Simulation summary

When Sc₃PSe₂ (C2/m, #12) is calculated with r²SCAN, the shear modulus is 58.3 GPa, the elastic modulus (E) is 144 GPa, the lateral contraction ratio ν is 0.23, the calculated density is 4.50 g cm⁻³, the modulus of hydrostatic compression is 90.0 GPa and the universal anisotropy index (5G_V/GR + KV/KR − 6) is 0.44.
We ran r²SCAN on PdRhYCa (P4mm, #99) and found that its elastic modulus c11 is 131 GPa, its elastic modulus c12 is 50.1 GPa, its elastic modulus c13 is 59.1 GPa, its elastic modulus c33 is 108 GPa, its elastic modulus c44 is 30.8 GPa and its elastic modulus c66 is 30.0 GPa.
We ran r²SCAN on In₈RhCe₂ (P4/mmm, #123) and found that its volume per atom is 24.5 A^3/atom. Measurements on it find a volume of 24.25 Å³/atom (298 K, diffraction).
When Sn₄Ga₃In₈ (P4̄m2, #115) is calculated with r²SCAN, the reflectance at a wavelength of 450 nm is 88 %, the reflectance at a wavelength of 550 nm is 87 %, the reflectance at a wavelength of 633 nm is 87 % and the reflectance at a wavelength of 650 nm is 87 %.
We ran r²SCAN on CuRuLa₄ (C2/c, #15) and found that its volume per atom is 30.5 A^3/atom.
When ZnCo₂Ti₂ (P4/mbm, #127) is calculated with r²SCAN, the magnetization M is 0.00 Bohr magnetons per atom.
We ran r2SCAN+rVV10 on TaAc₂NaS₆ (R3̄, #148) and found that its average electron effective mass is 1.00 m_e.
We ran r²SCAN on CoRaIO₆ (P312, #149) and found that its principal EFG component Vzz at the Ra site is -50.4 ×10²¹ V/m², its EFG asymmetry parameter η at the Ra site is 0.00, its principal EFG component Vzz at the Co site is 1.57 ×10²¹ V/m², its EFG asymmetry parameter η at the Co site is 0.00, its magnitude of the Co quadrupole coupling constant is 16.0 MHz and its position of the highest-frequency peak in the cobalt NQR spectrum is 3.42 MHz.
When GaPd₈Te₂ (C2/m, #12) is calculated with r²SCAN, the interband contribution to ε2 at 3 eV is 9.9 and the interband contribution to ε2 at 5 eV is 6.3.
We ran r2SCAN+rVV10 on C₁₈H₁₂Cl₄ (P2₁/c, #14) and found that its ΔHf is -0.02 eV/atom.
We ran r2SCAN+rVV10 on MgTmCsS₃ (Cmcm, #63) and found that its average QTAIM charge of Cs is 0.83 e, its average QTAIM charge of Tm is 1.98 e, its average QTAIM charge of Mg is 1.66 e and its average QTAIM charge of S is -1.49 e.
We ran r²SCAN on Hf2Al3Si2 (C2/m) and found that its real part of the dielectric function at 633 nm is 2.7 and its imaginary part of the dielectric function at 633 nm is 24.
When AlSc₂K₃Se₆ (C2/m, #12) is calculated with r2SCAN+rVV10, the electron effective mass along [010] is 0.48 m_e, the electron effective mass along [100] is 0.48 m_e and the conduction-band effective mass normal to the (001) plane is 27 m_e.
When Ga₂InGe₂ (I4/mmm, #139) is calculated with r²SCAN, the density of states at the Fermi level is 0.31 per eV per atom.
We ran r²SCAN on FeTiZr (Imma, #74) and found that its calculated energy band gap is 0.00 eV.
We ran r²SCAN on Ni₂YLa (Amm2, #38) and found that its shear modulus is 19.3 GPa, its elastic modulus (E) is 52.8 GPa, its lateral contraction ratio ν is 0.37, its calculated density is 6.74 g cm⁻³, its modulus of hydrostatic compression is 66.4 GPa and its universal anisotropy index (5G_V/GR + KV/KR − 6) is 0.94.
We ran r2SCAN+rVV10 shifted to the HSE06 gap on Pr₄K₂O₂Cl₉ (P2₁/m, #11) (remark: 4f levels left out) and found that its calculated E_onset − Eg is 0.12 eV, its threshold energy for direct absorption of 10 per micrometer is 2.30 eV, its α at 589 nm (direct transitions only) is 5.2 per μm and its limiting efficiency of a 0.5-micrometre-thick solar cell based on the direct absorption spectrum is 27.5 %.
When LaMgGa3 (Cmcm) is calculated with r²SCAN, the bulk modulus K is 64 GPa.
We ran r²SCAN on cadmium pyrovanadate (Cd₂V₂O₇) (P1̄, #2) and found that its electron effective mass at 16° from [11̄0] is 8.8 m_e, its electron effective mass at 12° from [110] is 12 m_e and its electron effective mass at 11° from c* is 21 m_e.
We ran r²SCAN on ZnCo₈Nb₃ (R3m, #160) and found that its NN Co–Co separation is 2.36 Å, its Co–Zn nearest-neighbor distance is 2.75 Å and its Nb–Co nearest-neighbor distance is 2.75 Å.
When UReB3 (P63/mmc) is calculated with r²SCAN, the magnitude of the B quadrupole coupling constant is 0.605 MHz and the position of the highest-frequency peak in the boron NQR spectrum is 0.303 MHz.
When phosphorus pentafluoride (PF₅) (P6₃/mmc, #194) is calculated with r2SCAN+rVV10, the P 3p electron count per atom (filled states) is 0.8, the occupied P 3p band center relative to the valence band maximum is -5.14 eV, the F 2p electron count per atom (filled states) is 5.5 and the occupied F 2p band center relative to the valence band maximum is -2.46 eV.
When HfCrNaS₄ (P2/m, #10) is calculated with r²SCAN, the hole effective mass along a is 0.39 m_e and the hole mass along the b-axis is 1.1 m_e.
We ran r²SCAN on RuPuCsO₆ (P1̄, #2) and found that its DOS effective mass md* of the conduction band is 1.1 m_e, its effective density of states for electrons at T = 300 K is 2.9e+19 cm⁻³, its gap to the next-higher conduction band in the same spin channel is 0.11 eV, its energy separation to the opposite-spin conduction band minimum is 0.33 eV, its mh* is 1.5 m_e and its density-of-states mass md* for holes is 3.6 m_e.